DFT-LDA predicts that the tungsten rhenium telluride WReTe4 (space group P-6m2) (at 6 GPa) has a cell volume per atom of 21.4 Å³ per atom. PET-OMat-S (machine-learned potential) gives the hafnium molybdenum nitride HfMoN2 (space group P-6m2) a cell volume per atom of 12.6 Å³ per atom. DFT (PBE) predicts that the Ru-Ir compound RuIr (space group P4/mmm) has a cell volume per atom of 14.1 Å³ per atom. DFT (PBE) gives Zn4SnSiO8 (space group P2/m) a cell volume per atom of 10.7 Å³ per atom. PET-OMat-S (machine-learned potential) gives 15R-SiC (space group R3m) a cell volume per atom of 10.5 Å³ per atom. When SiC (P3m1) is measured, the volume is 10.33 Å³/atom (diffraction). PET-OMAD-S (machine-learned potential) predicts that ZrSi2N4 (space group P21/m) has a cell volume per atom of 12.4 Å³ per atom. DFT (PBE) predicts that the aluminum gallium phosphide Al5GaP6 (space group P31m) (-1.6% biaxial strain in the (0001) plane) has a cell volume per atom of 20.4 Å³ per atom. DFT (PBEsol) gives TaSbO5 (space group I4mm) (at 4 GPa) a cell volume per atom of 18.0 Å³ per atom. DFT (PBEsol) gives the rubidium lead iodide RbPb2I5 (space group I4/mcm) (+2.25% biaxial strain in the (110) plane) a cell volume per atom of 39.3 Å³ per atom. PBE+D3(BJ) gives Bi3SbTe6 (space group Cm) (-2% biaxial strain in the (100) plane) a cell volume per atom of 32.5 Å³ per atom. r2SCAN meta-GGA predicts that the barium tantalum osmium oxide Ba2TaOsO6 (space group P4/mmm) has a cell volume per atom of 13.5 Å³ per atom. rigid-ion Morse (force field) gives CaNiSi2O6 clinopyroxene (-1% uniaxial strain along [001]) a cell volume per atom of 11.1 Å³ per atom. Experiment gives unstrained CaNiSi2O6 (C2/c) a volume of 10.89 Å³/atom (diffraction). Tersoff (force field) gives SiO2 (space group P6222) (-0.8% biaxial strain in the (10-10) plane) a cell volume per atom of 14.2 Å³ per atom. Experiment gives unstrained SiO2 (P6222) a volume of 13.23 Å³/atom (diffraction). PET-MAD-S 1.6 (machine-learned potential) predicts that calcite-type GaBO3 (space group R-3c) (+2% biaxial strain in the (10-10) plane) has a cell volume per atom of 8.8 Å³ per atom. When unstrained GaBO3 (R-3c) is measured, the volume is 8.53 Å³/atom (100 K, diffraction). PET-OMat-S (machine-learned potential) gives the Fe-Pd compound FePd (space group P-6m2) a cell volume per atom of 13.9 Å³ per atom. PET-OMat-S (machine-learned potential) predicts that GaIn5P3As3 (space group P3m1) has a cell volume per atom of 27.1 Å³ per atom. PET-OMat-S (machine-learned potential) gives the iron cobalt zinc silicide FeCoZnSi (space group F-43m) a cell volume per atom of 12.1 Å³ per atom. DFT (PBEsol) predicts that the strontium cobalt vanadium oxide Sr2CoVO6 (space group P4/mmm) (at 4 GPa) has a cell volume per atom of 10.7 Å³ per atom. PET-MAD-S 1.6 (machine-learned potential) predicts that the lutetium indium nitride Lu3InN4 (space group C2/m) (C2/m order with 42% unlike pairs) has a cell volume per atom of 13.0 Å³ per atom. SevenNet-l3i5 (machine-learned potential) gives Mn3NiN (space group P-4m2) (+2.4% biaxial strain in the (001) plane) (remark: doubtful) a cell volume per atom of 11.6 Å³ per atom. Experimentally, unstrained Mn3NiN (Pm-3m) has a volume of 11.74 Å³/atom (diffraction). PET-OMat-S (machine-learned potential) predicts that the gallium aluminum indium oxide Ga2AlInO6 (space group R3) (-1% biaxial strain in the (0001) plane) has a cell volume per atom of 10.3 Å³ per atom. SevenNet-0 (machine-learned potential) gives post-perovskite CaRuO3 a cell volume per atom of 11.5 Å³ per atom. As measured, CaRuO3 (Pnma) has a volume of 11.29 Å³/atom (diffraction). MS2 predicts that PbS (space group P63/mmc) has a cell volume per atom of 32.1 Å³ per atom. As measured, PbS (Fm-3m) has a volume of 26.06 Å³/atom (250 K, diffraction). PET-OMAD-S+D3(BJ) (machine-learned potential) gives HfZrSn2S8 (space group P3m1) (-0.8% biaxial strain in the (0001) plane) a cell volume per atom of 20.7 Å³ per atom. r2SCAN meta-GGA predicts that Ga3AlPAs3 (space group Cm) (+0.8% biaxial strain in the (010) plane) has a cell volume per atom of 22.4 Å³ per atom. PET-OMat-S+D3(BJ) (machine-learned potential) predicts that HfTi3N4Cl4 (space group Cmm2) has a cell volume per atom of 17.1 Å³ per atom. SevenNet-l3i5 (machine-learned potential) predicts that In2GaAlO6 (space group R3) (+0.75% biaxial strain in the (11-20) plane) has a cell volume per atom of 11.1 Å³ per atom. SevenNet-0 (machine-learned potential) gives MoTeC2Se2 (space group P2/m) (remark: doubtful: it relaxed to a cell whose proportions differ from the given one's by over 8%) a cell volume per atom of 21.4 Å³ per atom. DFT (PBE) gives Al5P3As2 (space group R3m) a cell volume per atom of 21.9 Å³ per atom. DFT (PBE) gives the yttrium gallium aluminum nitride YGaAl2N4 (space group P-42m) a cell volume per atom of 12.8 Å³ per atom. DFT (PBE) predicts that Zn6SSe3Te2 (space group P3m1) (at 4.5 GPa) has a cell volume per atom of 23.1 Å³ per atom. r2SCAN meta-GGA gives Ge3Sb4 (space group P63/m) a cell volume per atom of 33.9 Å³ per atom.